Compound & Symmetry & Case & Method & Remark & Result & experiment \\
\hline
Cd4HgS4Se & Imm2 & (010) facet, 4.2 Å film & r2SCAN & - & electron affinity (EA) 3.84 eV & - \\
NbS & P3m1 & silicon incorporated on the niobium sublattice (Si_Nb), 1 in 18 & PBEsol & - & energy of substitution 2.78 eV & - \\
MgCrGaS4 & Imma & arsenic incorporated on the sulfur sublattice (As_S) (next to 1 Cr, 2 Ga and 1 Mg), 1 in 16 & HSE06 & doubtful & net spin magnetic moment per cell 11 Bohr magnetons & - \\
lapieite (CuNiSbS3) & - & (010) facet, 3.7 Å film & PBEsol & - & surface energy per unit area 0.59 J/m2 & - \\
Zn3Se2Te & I-4m2 & - & PBEsol & - & E_form -0.56 eV per atom & - \\
FeIrRhPd & P4mm & neutral iridium-on-rhodium antisite defect (Ir_Rh), 32-atom cell, from the pure elements & PBEsol & - & defect formation energy 0.11 eV & - \\
Ag2ZnSiS4 & Pc & tellurium incorporated on the sulfur sublattice (Te_S) (site 4 of 4), 1 in 16 & r2SCAN+rVV10 & - & calculated largest eigenvalue gap in the neighborhood of the Fermi level 1.992 eV; calculated HOMO-LUMO gap 1.992 eV & undoped Ag2ZnSiS4 (Pc): optical gap 3.28 eV (at an unstated temperature, by diffuse reflectance spectroscopy) \\
LaPtBi & P63mc & (11-20) facet, 4.7 Å film & r2SCAN & - & nearest-neighbor distance averaged over all atoms 2.821 Å; slab thickness between the outermost nuclei 3.401 Å; separation of the closest pair of atoms 2.818 Å & - \\
Sr2N2I & C2/c & oxygen incorporated on the nitrogen sublattice (O_N), 1 in 12 & PBEsol & - & energy of substitution -1.90 eV & - \\
Ba2UMnO6 & Fm-3m & neutral U-on-Mn antisite, 40-atom cell, from the pure elements & PBEsol & - & defect formation energy -3.29 eV & - \\
In3Sn & Pm-3m & (111) facet, 10.8 Å film & r2SCAN & - & surface energy per unit area 0.36 J/m2 & - \\
ZrSnSiGeO8 & I-4m2 & - & rigid-ion Morse (force field) & - & c44 43.15 GPa; highest zone-center phonon frequency of the computed cell 1072 cm⁻¹; enthalpy of mixing ΔH_mix from the I-4m2 end members Sn2SiGeO8 and Zr2SiGeO8 17.73 meV/atom; Poisson's ratio νH in the Hill approximation 0.355; vL (polycrystal) 7.731 km s⁻¹; vt (polycrystal) 3.665 km s⁻¹ & - \\
Zn2In3 & P4/mbm & (100) surface, 3.6 Å film & r2SCAN & - & nearest-neighbor distance averaged over all atoms 2.713 Å; slab thickness between the outermost nuclei 1.842 Å; separation of the closest pair of atoms 2.547 Å & - \\
Cr3Si-type V3Pt & - & - & rev-vdW-DF2 & - & N(E) within ~0.4 eV of EF 1.246 states/eV per atom & - \\
TlCl & Fm-3m & (001) facet, 9.5 Å film & LDA & - & IP 5.82 eV & - \\
MgCuSb & P63mc & (10-10) facet, 15.0 Å film & PBEsol & - & surface energy per unit area 1.00 J/m2 & - \\